cubic RhLiO₂
functional: HSE06 with spin-orbit coupling where it matters, averaged at 300 K, over all directions
mean hole mass in HSE06: 4.87 mₑ

Sc(C₂H₃O₃N₂)(OH)F [No. 4], gap: HSE06, wavelength: 589, thickness: 500
functional: r²SCAN with independent particles and HSE06's gap, at 589 nm
refractive index at 589 nm, if that lies below the direct gap: 1.64
birefringence at 589 nm, if that lies below the direct gap: 0.188

Mo₄Gd₂O₁₅ [No. 2]
functional: DFT-HSE06
calculated band gap: 3.8 eV

MgSiBP₃(310) [No. 9]
functional: DFT-r2SCAN
surface energy: 0.9 J/m²

metaboric acid (HBO₂) [No. 4]
functional: DFT-r2SCAN
static permittivity: 6
experimental value: HBO2 (HBO2-II, P21/c): static permittivity = 4.21 (ceramic, 94.7% dense, cold sintered, microwave frequency)

Ca5Al2P6 [Pbam]
functional: DFT-r2SCAN
density: 2.56 g/cm³
energy above competing phases: 12 meV/atom
cohesive energy: 4.13 eV/atom

BeZn₃Se₄ [No. 215], temperature: 300
functional: Boltzmann equation in PET-MAD, on a structure that the potential relaxed and DFT didn't
mean lattice thermal conductivity at 300 K by the Boltzmann equation in a learned potential: 17.91 W/(m K)
lattice thermal conductivity in its best direction at 300 K by the Boltzmann equation in a learned potential: 17.91 W/(m K)
lattice thermal conductivity in its worst direction at 300 K by the Boltzmann equation in a learned potential: 17.91 W/(m K)
ratio of the best direction's lattice thermal conductivity to the worst's at 300 K by the Boltzmann equation in a learned potential: 1.00
mean lattice thermal conductivity with one isotope of each element at 300 K by the Boltzmann equation in a learned potential: 19.36 W/(m K)
mean width of the phonons, as a share of their frequency, at 300 K by the Boltzmann equation in a learned potential: 0.63 %

Al₂Ni₄MnGe(011̄8) [No. 166]
functional: DFT-r2SCAN
work function: 4.7 eV

PbSe₄ [No. 4]
functional: DFT-HSE06
calculated band gap: 1.6 eV

barium titanate (BaTiO₃) [No. 38]
functional: r²SCANh
electronic permittivity: 4.96
lowest optical vibration at Γ: -62 cm⁻¹
highest vibration at Γ, with the longitudinal shift: 736 cm⁻¹
experimental value: BaTiO3 (P4mm): electronic permittivity = 5.4

BiRbSb [No. 12]
functional: DFT-HSE06
calculated least direct gap: 0.93 eV
calculated band gap with spin-orbit coupling: 0.35 eV

ordered Hf₀.₅Ti₀.₅O₂ [No. 18]
functional: r²SCAN+rVV10
bulk modulus: 221 GPa
experimental value: Hf0.5Ti0.5O2 (columbite-type (alpha-PbO2), disordered cations, Pbcn): bulk modulus = 147 GPa (ceramic, 300 K, high-pressure x-ray diffraction)